* Y5Ru4Ni (P4/mmm), (110) surface, 9.5 Å film: HISS (remark: doubtful) density of states within about 0.2 eV of the Fermi level 0.590 states/eV per atom
* Al2 Ga1 P1 Sb2 (P3m1), substitutional S on the P site (next to 3 Al and 1 Ga), on 1 of 6 sublattice sites: DFT-r2SCAN theoretical gap between filled and empty levels 0.000 eV
* (010) In2 Mg1 Rh3 surface (Cmmm), film 20.1 angstroms in thickness: DFT-PBEsol density of states within about 0.2 eV of the Fermi level 0.400 states/eV per atom
* Hf2 Mg2 Pt3 (R3m), substitutional Ag on the Mg site (13-fold site), on 1 of 8 sublattice sites: r2SCAN-L (remark: doubtful) density of states within about 0.4 eV of the Fermi level 0.415 states/eV per atom
* ordered In0.625Ga0.375P0.75As0.25 (Pm), neutral P monovacancy (site 1 of 6), 32-atom host supercell, chemical potentials taken from the elemental phases: DFT (LDA) (remark: doubtful: it includes the strain energy of another functional's geometry) formation energy 2.29 eV
* ordered Hf0.8Zr0.2Se1.2Te0.8 (P3m1), neutral Te monovacancy (site 3 of 4), 45-atom host supercell, chemical potentials taken from the elemental phases: r2SCAN+D3(BJ) formation energy 2.68 eV
* (001) rocksalt NpN surface, film 14.4 angstroms in thickness: DFT-PBEsol net magnetic moment 1.50 μB per atom
* ordered In0.25Ga0.375Al0.375Sb (P1), substitutional As on the Sb site (site 6 of 8), on 1 of 16 sublattice sites: DFT-PBEsol substitution energy -0.18 eV
* Ba2 O7 V2 (C2/m): HISS theoretical widest gap near the Fermi level 5.829 eV, theoretical gap between filled and empty levels 5.829 eV [measured: Ba2 O7 V2 (P-1): band gap = 3.09 eV (powder, UV-visible absorption edge)]
* TaS2H (R3m), neutral H interstitial, 28-atom cell, from the pure elements: MS-B86bl (remark: doubtful: it includes the strain energy of another functional's geometry) formation energy 2.22 eV
* GaAl5As3Sb3 (Pm), neutral Al-on-Sb antisite (site 2 of 3), 48-atom cell: DFT-HSE06 (remark: doubtful) theoretical widest gap near the Fermi level 0.598 eV, theoretical gap between filled and empty levels 0.598 eV
* Ge2 Si1 (P21), neutral Li interstitial defect, supercell of 24 atoms, under silicon-rich conditions: DFT-HSE06 (remark: doubtful: it includes the strain energy of another functional's geometry) formation energy 0.65 eV
* Ra2CuPoO6 (Fm-3m), neutral O vacancy, 40-atom cell, from the pure elements: DFT-r2SCAN (remark: doubtful) formation energy 0.40 eV
* Cl3 V1 (R-3), 2D sheet, layer count 2: DFT-r2SCAN net magnetic moment 0.50 μB per atom
* Co1 Fe6 (R-3): DFT-PBEsol (remark: without LO-TO splitting) highest zone-center phonon frequency 306 cm⁻¹
* Ca1 In1 La1 Zn1 (F-43m), substitutional Pb on the In site, on 1 of 8 sublattice sites: mTASK density of states within about 0.4 eV of the Fermi level 0.434 states/eV per atom